DFT results

* WTe₂, 2D sheet: LDA electron affinity 3.73 eV
* LaGa₂ (space group P6/mmm, No. 191), (0001) in-plane biaxial strain of -0.5%: PET-OMat-S (machine-learned potential) energy relative to the unstrained cell 0.505 meV/atom, mean in-plane stress, positive in tension -0.671 GPa
* Ge2SSe, sheet, +1.2% biaxial strain in its plane: LDA (remark: doubtful) mean electron mass 0.20 m_e
* GdYBr6, sheet: HSE06 electron affinity 3.04 eV
* ordered GaAs₀.₅Sb₀.₅ (space group P3m1, No. 156), lattice parameters set to In₂AsSb values: r2SCAN+D3(BJ) (remark: doubtful) density of states within about 0.2 eV of the Fermi level 0.043 states/eV per atom
* CdHgSSe (space group P3m1): PBE bulk modulus 47 GPa
* HfZrSiGeO₈ (space group I4̄m2, No. 119), +3% uniaxial strain parallel to [110]: PBE volume 11.6 Å³/atom
* K₃TaNb₂O₉ (space group P4mm, No. 99), shear strain of +4.5% between the [110] and [001] directions: PBEsol shear stress 3.968 GPa
* Mn2CrFe3O8 (space group R-3m): PBE+U energy of formation -1.96 eV/atom
* Sr₂CoWO₆ (space group Fm3̄m, No. 225), pressure: 2 GPa: r2SCAN density of states within about 0.2 eV of the Fermi level 0.454 states/eV per atom, spin polarisation near the Fermi level -100 %, largest spin moment on one atom 2.712 μB; vs experiment: Sr2CoWO6 (P21/c) at ambient pressure: ordered moment = 2.35 μB (powder, for Co, 4 K, neutron diffraction)
* BiSbS₃, 2D sheet: PBE hole mass (harmonic mean over directions) 1.557 m_e
* ScBN2 (space group Cm), +1.6% biaxial strain in the (100) plane: PBEsol lattice constant a 23.89 Å, lattice constant b 2.852 Å, lattice constant c 4.542 Å, density 3.602 g/cm³, mean distance to the nearest neighbour 1.710 Å, shortest distance from N to its first shell of neighbours 1.415 Å
* chalcopyrite CuInSe2 (space group I-42d), at 2 GPa: PBEsol volume 23.4 Å³/atom; vs experiment: CuInSe2 (I-42d) at ambient pressure: volume = 24.26 Å³/atom (diffraction)
* Sc₃Mn₂Si₃ (space group Cmcm, No. 63): PBE energy of formation -0.67 eV/atom
* W₂V₂Ge₃Si₅ (space group Pm, No. 6): PBEsol density of states within about 0.4 eV of the Fermi level 0.322 states/eV per atom
* InGaAlP₃ (space group Cm, No. 8): PBE mean electron mass 0.18 m_e
* NbS₂, 2D sheet: PBEsol work function 6.10 eV
* InGa₂Al₂N₅ (space group Cm, No. 8), +1.6% uniaxial strain parallel to [001]: PBEsol longest distance from In to its first shell of neighbours 2.144 Å, mean transverse strain -0.561 %
* HoNi₄In₄Ga₄ (space group I4/mmm, No. 139): PBE (remark: 4f levels left out) calculated gap between filled and empty bands at the mesh's k-points, which can be wider than the band gap (0 if under 0.1 eV) 0.00 eV
* ordered Pt₂Ge₀.₅Si₀.₅ (space group P6̄, No. 174): LAK density of states within about 0.4 eV of the Fermi level 0.179 states/eV per atom
* GaAlO₃ (space group Pmn2₁, No. 31), (001) in-plane biaxial strain of +0.5%: PBEsol energy relative to the unstrained cell 0.025 meV/atom, mean in-plane stress, positive in tension 0.664 GPa
* Al₂Cu (space group P3̄m1, No. 164), (0001) in-plane biaxial strain of +1%: LDA volume 14.1 Å³/atom; vs experiment: unstrained Al2Cu (I4/mcm): volume = 14.96 Å³/atom (diffraction)
* high quartz (SiO₂), +4.5% uniaxial strain parallel to [11̄00]: PBEsol volume 14.2 Å³/atom; vs experiment: unstrained SiO2 (P6222): volume = 13.23 Å³/atom (diffraction)
* ScBiO₂Te (space group I4mm, No. 107), -3% (110) biaxial strain, out-of-plane dimension fixed: TASK calculated smallest direct gap 2.744 eV